Calculated properties

* Zn5SSe4 [R3m]: AM05 (remark: doubtful: it includes the strain energy of another functional's geometry) ΔHf -0.7 eV/atom
* Cu6SbAsSe8 [Amm2], ε_biax = +1.5% in the (001) plane: PET-OMat-S (machine-learned potential) average volume per atom 23 Å^3/atom
* indium(III) chloride (InCl3), sheet, in the unit cell of InBr3: PBEsol average nearest-neighbor distance 2.558 Å, distance between the outermost atomic planes 2.850 Å, mean bond length between the Cl site and its 2 nearest neighbours 2.558 Å
* PdFe3 [Fm-3m]: PET-OMat-S (machine-learned potential) (remark: without LO-TO splitting) maximum zone-center phonon frequency (no LO-TO splitting) 221 cm⁻¹
* SnSi4C2Ge3 [Cm], +2% axial strain in the [001] direction: MS2 calculated band gap Eg 0.0 eV
* Pd2Ge [Pnma]: PET-OMat-S (machine-learned potential) ΔHf -0.5 eV/atom
* TiMoHfN3 [Imm2], ε_biax = +1% in the (001) plane: PET-MAD-S 1.6 (machine-learned potential) average volume per atom 11 Å^3/atom
* CdZnSc4O8 [F-43m]: PBEsol (remark: without LO-TO splitting) maximum zone-center phonon frequency (no LO-TO splitting) 648 cm⁻¹
* NiCoWSi6 [I4mm], pressurized to 6 GPa: optB88-vdW calculated band gap Eg 0.0 eV
* Sr2Ni2In [C2/c]: PBE ΔHf -0.2 eV/atom
* Na2TiCl6 [Fm-3m]: PBE density 2.223 g/cc, average nearest-neighbor distance 2.590 Å, a 9.712 Å, mean bond length between the Na site and its 12 nearest neighbours 3.435 Å
* iron diboride (FeB2) [P6/mmm], +2.4% axial strain in the [0001] direction: r2SCAN density of electronic states g(E) within roughly 0.2 eV on either side of the Fermi level 0.560 states/eV per atom, mean Fermi velocity ⟨vF⟩ 3.322 10⁵ m/s, DOS spin polarization near EF -13.72 %, largest on-site spin moment 1.852 μB
* HfSi2C2Sn [Imm2]: PET-OMAD-S (machine-learned potential) average volume per atom 15 Å^3/atom
* ZrNbSe2Te2, sheet: LDA density of electronic states g(E) within roughly 0.2 eV on either side of the Fermi level 0.533 states/eV per atom
* Ni2CoHfSi4 [Pm]: PBEsol average volume per atom 13 Å^3/atom
* tantalum carbide (TaC) [P63mc], in the unit cell of TaN: PBEsol average nearest-neighbor distance 2.035 Å, mean bond length between the C site and its 4 nearest neighbours 2.048 Å
* palladium ditelluride (PdTe2) [P-3m1], pressurized to 3 GPa: rSCAN (remark: doubtful) mean Fermi velocity ⟨vF⟩ 6.536 10⁵ m/s
* cesium chloride (CsCl) [Pm-3m]: MS2 calculated band gap Eg 5.9 eV [observed: band gap 8.3 eV]
* Hg3ZnTe4 [P-4m2], -1.2% biaxial strain in the (001) plane: LDA lowest zone-centre optic mode frequency (negative when imaginary) 20.23 cm⁻¹
* Pd3Pt3Si2 [Pmmm]: PBEsol density of electronic states g(E) within roughly 0.2 eV on either side of the Fermi level 0.320 states/eV per atom
* silicon (Si): PBE average volume per atom 20 Å^3/atom [observed: volume 20.02 Å³/atom (diffraction)]
* BaCd2P2 [P-3m1], -0.5% biaxial strain in the (11-20) plane: PBEsol calculated band gap Eg 0.6 eV [observed: unstrained BaCd2P2 (P-3m1): band gap 1.46 eV (powder, photoluminescence)]
* MoHfO5 [Cm], Cm-type order, 71% pairs of dissimilar atoms: WC (remark: doubtful) mh* (harmonic average over directions) 2.547 mₑ
* SnPbCu2Te4 [I-4]: PBE+D3 average volume per atom 33 Å^3/atom